Simulation summary

## Li₂NbO₆Sb in Amm2
DFT-HSE06 results
calculated E_g^dir: 3.090 eV

## GaN₂Y in P3m1
MACE-MPA-0 (machine-learned potential) results
isotropic shear modulus μ (Hill approximation): 35.28 GPa
Hill Young's modulus E_H: 94.30 GPa
elastic stiffness c11: 136.8 GPa
elastic stiffness c12: 70.27 GPa
elastic stiffness c13: 77.99 GPa
elastic stiffness c33: 139.6 GPa

## ordered Ga₀.₂Al₀.₈P in Imm2, -1% uniaxial strain along [010]
PET-OMat-S+D3(BJ) (machine-learned potential) results
cell volume per atom: 20.1 Å³ per atom

## NaCl-type lanthanum monoarsenide, -1.5% biaxial strain in the (110) plane
PBE+D4 results
remark: doubtful
DOS within ~0.2 eV of E_F: 0.119 states/eV per atom

## Ga₂InO₆Sc in R3, +1.5% biaxial strain in the (0001) plane, other dimensions held
PET-MAD-S 1.6 (machine-learned potential) results
energy difference ΔE with respect to the unstrained lattice: 7.256 meV/atom
avg. in-plane stress (+ = tension): 7.000 GPa

## InO₃Y in P3m1
revPBE results
orientationally averaged effective hole mass (harmonic average): 0.923 m_0

## lithium metaniobate in C2/m
DFT-PBEsol results
cell volume per atom: 11.9 Å³ per atom
observed: LiNbO3 (R3c): volume 10.62 Å³/atom (293 K, diffraction)

## rhodium ditelluride in Pnnm
DFT-PBEsol results
frequency of the lowest Γ-point optical mode (negative values denote imaginary frequencies): 79.39 cm⁻¹

## IrCu2 in I4/mmm, -0.5% biaxial strain in the (110) plane
DFT-PBE results
calculated E_g: 0.00 eV

## B₄Co₃LaO₁₂ in R32
DFT (LDA) results
remark: doubtful: it includes the strain energy of another functional's geometry
E_f: -2.24 eV/atom

## Ag2Al2SeS3 in C2, -3% biaxial strain in the (001) plane
DFT-PBEsol results
longest Ag–neighbour distance in the first coordination sphere: 2.628 Å
perpendicular strain ε_⊥ along the (001) normal: 3.575 %

## PtCuAl4 in P4/mmm
TPSS results
remark: doubtful: it includes the strain energy of another functional's geometry
E_f: -0.28 eV/atom

## CsRbI2 in P4/mmm
AM05 results
remark: doubtful
orientationally averaged effective hole mass (harmonic average): 1.218 m_0

## CaMnSe3 in I4/m
DFT-PBE results
remark: not the ground state; doubtful: the cell's symmetry or starting geometry may have kept it from a lower structure
mean distance to the closest neighbouring atom: 2.626 Å
minimum distance from Mn to its nearest neighbors: 2.405 Å
longest Mn–neighbour distance in the first coordination sphere: 2.407 Å

## ordered Sn₀.₅Ge₀.₅O₂ in Cc
HSE06@PBE results
calculated E_g^dir: 4.440 eV

## Ga₂LiSc₂ in P4/mbm
DFT-r2SCAN results
cell volume per atom: 19.2 Å³ per atom

## ordered Ge₁.₅Si₁.₅N₄ in P6̄, -2% biaxial strain in the (0001) plane
HSE06@PBE results
calculated E_g: 4.70 eV

## M'-YTaO4 in P2/c, +1.6% biaxial strain in the (001) plane
DFT-PBE results
energy difference ΔE with respect to the unstrained lattice: 3.902 meV/atom
avg. in-plane stress (+ = tension): 3.227 GPa

## RuAs in Pnma, -1% uniaxial strain along [001]
SCAN results
DOS within ~0.2 eV of E_F: 0.680 states/eV per atom

## ordered Zn₀.₈₇₅Hg₀.₁₂₅S in P3m1
DFT-PBE results
cell volume per atom: 21.0 Å³ per atom

## Cu₇Ni in Fm3̄m, -2.4% biaxial strain in the (001) plane
DFT-PBEsol results
cell volume per atom: 11.0 Å³ per atom

## Co₂NiSi₆ in P3̄m1, +2.4% biaxial strain in the (11-20) plane
DFT-r2SCAN results
DOS within ~0.2 eV of E_F: 0.225 states/eV per atom

## Hg₂MgS₄Zn in P3m1, P3m1 order with 30% unlike pairs
PBE0@PBE results
calculated E_g: 2.08 eV

## hexagonal close-packed elemental tin
DFT-r2SCAN results
remark: doubtful: it includes the strain energy of another functional's geometry
relative energy vs. the Pm3̄m polymorph: 104.8 meV/atom

## GeNi₄O₈Si in F4̄3m, -1.5% biaxial strain in the (001) plane
CHGNet 0.3.0 (machine-learned potential) results
energy difference ΔE with respect to the unstrained lattice: 2.845 meV/atom
avg. in-plane stress (+ = tension): -3.148 GPa

## B₂MgS₆Sr₂ in C2/m
DFT-r2SCAN results
remark: doubtful: it includes the strain energy of another functional's geometry
E_f: -1.41 eV/atom

## ordered GaP₀.₅Sb₀.₅ in P4̄m2
DFT-PBE results
calculated E_g: 0.16 eV

## Cl₂HNaZn in Pmmm, at 5 GPa
MACE-MPA-0 (machine-learned potential) results
cell volume per atom: 16.0 Å³ per atom

## anhydrous calcium sulfate in F4̄3m, +2% uniaxial strain along [111]
DFT-PBE results
remark: without LO-TO splitting
ω_max(Γ): 1056 cm⁻¹
observed: unstrained CaSO4 (Cmcm): highest zone-centre phonon 1160 cm⁻¹ (Raman)

## AuGaSeTe in R3m, -0.5% biaxial strain in the (0001) plane
vdW-DF-cx results
DOS within ~0.2 eV of E_F: 0.191 states/eV per atom
average Fermi velocity: 4.125 10⁵ m/s

## Zr6NiTe2 in P-62m
SevenNet-0 (machine-learned potential) results
cell volume per atom: 21.4 Å³ per atom

## GeSc₄Te₇ in P3̄m1
rev-vdW-DF2 results
calculated E_g: 0.39 eV